| Compound | Symmetry | Case | Theory | Resistivity from phonons at 300 K (in the basal plane) [μΩ cm] | Resistivity from phonons at 300 K (along c) [μΩ cm] | Electron-phonon coupling constant λ | Electrons' mean free path at 300 K [nm] | expt. |
|---|---|---|---|---|---|---|---|---|
| TiH2 | I4/mmm | on the lattice of ZrH2 | PBEsol | 32.57 | 29.85 | 0.219 | 6.710 | unstrained TiH2 (Fm-3m): resistivity = 71 μΩ cm (polycrystal, 298 K, AC impedance at 10 Hz) |
| titanium | P6/mmm | - | PBEsol | 50.94 | 50.21 | 0.471 | 3.213 | Ti (hcp, P63/mmc): electron–phonon coupling constant = 0.38; Ti (hexagonal, P63/mmc): resistivity = 45.4 μΩ cm (single crystal, in the basal plane, 298 K), resistivity = 48 μΩ cm (single crystal, along c, 298 K) |